Simulation summary

PBE predicts that CdMgS<sub>2</sub> (R-3m) has a computed smallest direct gap of 1.533 eV.
PBEsol predicts that Ti<sub>2</sub>SnHfO<sub>8</sub> (P2) (remark: doubtful) has a hole effective mass (harmonic mean over directions) of 2.622 m_0.
PET-OMat-S (machine-learned potential) predicts that fluorite-type Sn<sub>2</sub>Pt ((001) in-plane biaxial strain of -2.4%) has an atomic volume of 23.0 Å^3/atom. As measured, unstrained Sn2Pt (Fm-3m) has a volume of 22.25 Å³/atom (diffraction).
MACE-MPA-0 (machine-learned potential) predicts that NiSr<sub>2</sub>TeO<sub>6</sub> (I4/m) (remark: not the ground state) has an atomic volume of 13.0 Å^3/atom. Experiment gives NiSr2TeO6 (C2/m) a volume of 12.33 Å³/atom (diffraction).
optB88-vdW predicts that Hf<sub>2</sub>CN (Pmmm) (remark: doubtful: it includes the strain energy of another functional's geometry) has a relative energy vs. Pm ordering of -1.321 meV per atom.
PBE predicts that Pd<sub>5</sub>PtFeMn (Pmmm) (constrained to the MnFePtNi<sub>5</sub> lattice) has a spin polarization near E<sub>F</sub> of 3.68 % and a largest local spin magnetic moment μ<sub>spin</sub> of 3.316 μ_B.
EAM (force field) predicts that Al2Cu (C2/m) (+0.5% biaxial strain in the (001) plane) has an elastic strain energy of 0.726 meV per atom and an average of the two in-plane principal stresses (tension taken as positive) of 1.711 GPa.
PET-OMAD-S (machine-learned potential) predicts that GeSi7 (Cmm2) has an atomic volume of 21.4 Å^3/atom.
r²SCAN+D3(BJ) gives arsenic(III) iodide (P6<sub>3</sub>) a lowest zone-center optical phonon frequency (negative if imaginary) of 32.64 1/cm.
MACE-MPA-0 (machine-learned potential) predicts that SnMg<sub>3</sub>O<sub>4</sub> (Cmmm) (constrained to the Mg<sub>3</sub>ZnO<sub>4</sub> lattice) has a lowest zone-center optical phonon frequency (negative if imaginary) of 109.0 1/cm.
PBEsol predicts that Zr<sub>3</sub>N (P6<sub>3</sub>22) has a DOS near E<sub>F</sub> (about ±0.2 eV) of 0.693 states/eV per atom.
GFN1-xTB (tight binding) gives NiSi2 (Fm-3m) (-2.4% uniaxial strain along [001]) (remark: without LO-TO splitting) a top zone-centre optical mode of 225 1/cm.
PBE0@PBE predicts that 3R-MoS2 (R3m) (at 2 GPa) has a computed energy band gap of 1.72 eV.
PBEsol gives GaInO<sub>3</sub> (I4/mcm) a formation energy per atom of -1.56 eV/atom.
PBEsol predicts that GaIn<sub>2</sub>Cu<sub>3</sub>Se<sub>6</sub> (P-4m2) (ε<sub>biax</sub> = +1% in the (001) plane, all other strains zero) has a ⟨d<sub>NN</sub>⟩ of 2.448 Å, a shortest Se–X distance (X in the first shell) of 2.401 Å and a longest Se bond length in the first coordination shell of 2.624 Å.
rev-vdW-DF2 gives GeSi<sub>3</sub>O<sub>8</sub> (C2) ((001) in-plane biaxial strain of +2%) a hole effective mass (harmonic mean over directions) of 2.185 m_0.
r²SCAN+SOC gives MoSiC<sub>2</sub> (P3m1) ((10-10) in-plane biaxial strain of +2%) an atomic volume of 11.9 Å^3/atom.
LAK gives hexagonal InNi<sub>2</sub> (P6<sub>3</sub>/mmc) (6 GPa) a DOS near E<sub>F</sub> (about ±0.2 eV) of 0.611 states/eV per atom.
PBEsol predicts that NiCr<sub>3</sub>As<sub>4</sub> (P-3m1) has an atomic volume of 14.8 Å^3/atom.
PBE predicts that GaAl2AsSb2 (Pm) has an effective mass of electrons of 0.05 m_0.
PBEsol predicts that Cd<sub>4</sub>Mg<sub>2</sub>S<sub>3</sub>Se<sub>3</sub> (P3m1) (8 GPa) has a computed energy band gap of 1.19 eV.
rSCAN gives NiFe<sub>3</sub>B<sub>2</sub> (Cmcm) ((001) in-plane biaxial strain of +2%) a DOS near E<sub>F</sub> (about ±0.4 eV) of 0.490 states/eV per atom, a spin polarization near E<sub>F</sub> of -42.00 % and a largest local spin magnetic moment μ<sub>spin</sub> of 2.600 μ_B.
r2SCAN predicts that IrMoSiGe (Pmm2) (6 GPa) has an atomic volume of 13.7 Å^3/atom.
PBEsol predicts that an ultrathin sheet of LuNbS6 (+1.5% uniaxial strain in its plane, at right angles to a shortest lattice vector) has an in-plane transverse strain of -0.125 %.